DFT results

Crystal & Space group & System & Functional & Remark & Result & experiment \\
\hline
SnHfS₂Se₂ & P2/m, no. 10 & ε_biax = +3% in the (100) plane & PBE+D3(BJ) & - & unit-cell parameter a 5.776 Å; unit cell dimension b 3.811 Å; length of lattice vector c 6.660 Å; crystal density 5.883 g cm⁻³; mean nearest-neighbour distance 2.622 Å; shortest center-to-vertex distance in the Sn coordination polyhedron 2.627 Å & - \\
BiGaPt₂ & Pmmn, no. 59 & ε_biax = -2% in the (001) plane & DFT (PBEsol) & - & unit-cell parameter a 4.002 Å; unit cell dimension b 5.408 Å; length of lattice vector c 7.141 Å; crystal density 14.38 g cm⁻³; mean nearest-neighbour distance 2.603 Å; shortest center-to-vertex distance in the Pt coordination polyhedron 2.530 Å & - \\
HfTi₂CN₂ & P3m1, no. 156 & ε_biax = -1% in the (0001) plane & DFT (PBE) & - & unit-cell parameter a 3.084 Å; length of lattice vector c 7.622 Å; crystal density 8.311 g cm⁻³; mean nearest-neighbour distance 2.163 Å; shortest center-to-vertex distance in the C coordination polyhedron 2.157 Å; d_max from C to its first coordination shell 2.236 Å & - \\
InSbTe₃ & Cc, no. 9 & - & DFT (PBE) & - & unit-cell parameter a 11.97 Å; unit cell dimension b 8.165 Å; length of lattice vector c 8.134 Å; crystal density 5.344 g cm⁻³; mean nearest-neighbour distance 2.839 Å; ∠(a, c) of the conventional cell 104.5 deg & - \\
In₂GeSiO₇ & Cm, no. 8 & - & r2SCAN meta-GGA & - & unit-cell parameter a 6.656 Å; unit cell dimension b 8.746 Å; length of lattice vector c 4.838 Å; crystal density 5.341 g cm⁻³; mean nearest-neighbour distance 1.757 Å & - \\
2H-SnS₂ & P-3m1, no. 164 & at 6 gigapascals & PBE+D3(BJ) & - & unit-cell parameter a 3.602 Å; length of lattice vector c 5.311 Å; crystal density 5.088 g cm⁻³; mean nearest-neighbour distance 2.548 Å; shortest center-to-vertex distance in the Sn coordination polyhedron 2.548 Å; d_max from Sn to its first coordination shell 2.548 Å & SnS2 (CdI2 type (C6), P-3m1) at ambient pressure: a = 3.645 Å; SnS2 (P-3m1) at ambient pressure: density = 4.5 g/cm³ (288 to 298 K) \\
Cu₂Nd₂Mg & P4/mbm, no. 127 & - & DFT (PBEsol) & - & unit-cell parameter a 7.563 Å; length of lattice vector c 3.884 Å; crystal density 6.576 g cm⁻³; mean nearest-neighbour distance 2.807 Å; shortest center-to-vertex distance in the Nd coordination polyhedron 2.944 Å; d_max from Nd to its first coordination shell 2.974 Å & a = 7.783, c = 3.84 Å (X-ray diffraction) \\
cubic TiSrO₃ & - & - & DFT-LDA & - & unit-cell parameter a 3.854 Å; crystal density 5.322 g cm⁻³; mean nearest-neighbour distance 2.087 Å; shortest center-to-vertex distance in the Ti coordination polyhedron 1.927 Å; d_max from Ti to its first coordination shell 1.927 Å & a = 3.905 Å (cubic perovskite, single crystal, XRD), density = 5.1 g/cm³ \\
HgCoPb₂O₄ & P4/mmm, no. 123 & - & DFT (PBEsol) & - & unit-cell parameter a 3.702 Å; length of lattice vector c 9.439 Å; crystal density 9.474 g cm⁻³; mean nearest-neighbour distance 2.174 Å & - \\
AgCo₃Cr₄O₁₂ & Im-3, no. 204 & - & PBE+U & - & unit-cell parameter a 7.392 Å & - \\
TaNbAsP & Imm2 & +1.5% uniaxial strain along [100] & DFT (PBEsol) & - & unit-cell parameter a 3.411 Å; unit cell dimension b 3.368 Å; length of lattice vector c 11.43 Å; crystal density 9.606 g cm⁻³; mean nearest-neighbour distance 2.548 Å; shortest center-to-vertex distance in the P coordination polyhedron 2.522 Å & - \\
Hg2AsF & R-3m & at 10 GPa & DFT (PBEsol) & doubtful & unit-cell parameter a 4.578 Å; length of lattice vector c 10.77 Å; mean nearest-neighbour distance 2.670 Å & - \\
27R-SiC & R3m, no. 160 & uniaxially strained by +0.8% along [11-20] & DFT (PBEsol) & - & unit-cell parameter a 3.080 Å; length of lattice vector c 67.94 Å; crystal density 3.205 g cm⁻³; mean nearest-neighbour distance 1.885 Å; shortest center-to-vertex distance in the C coordination polyhedron 1.884 Å; d_max from C to its first coordination shell 1.895 Å & unstrained SiC (27R, R3m): a = 3.08, c = 68 Å, density = 3.21 g/cm³ \\
layered perovskite TiLaKO₄ & - & ε_biax = +0.8% in the (001) plane & r2SCAN meta-GGA & - & unit-cell parameter a 3.870 Å; length of lattice vector c 13.38 Å; crystal density 4.807 g cm⁻³; mean nearest-neighbour distance 2.124 Å; shortest center-to-vertex distance in the La coordination polyhedron 2.338 Å; d_max from La to its first coordination shell 2.779 Å & unstrained TiLaKO4 (P4/nmm): a = 3.842, c = 13.47 Å (298 K, X-ray powder diffraction) \\
ordered MoS₁.₅Se₀.₅ & P3m1, no. 156 & uniaxially strained by +1.2% along [11-20] & PBE+D3(BJ) & - & unit-cell parameter a 3.182 Å; length of lattice vector c 12.21 Å; crystal density 5.651 g cm⁻³; mean nearest-neighbour distance 2.418 Å; shortest center-to-vertex distance in the S coordination polyhedron 2.394 Å; d_max from S to its first coordination shell 2.413 Å & - \\
ordered Ba₀.₅Sr₀.₅RuO₃ & Amm2, no. 38 & uniaxially strained by +2% along [100] & DFT (PBE) & - & unit-cell parameter a 7.688 Å; unit cell dimension b 3.274 Å; length of lattice vector c 10.36 Å; crystal density 6.662 g cm⁻³; mean nearest-neighbour distance 2.144 Å; shortest center-to-vertex distance in the Sr coordination polyhedron 2.570 Å & - \\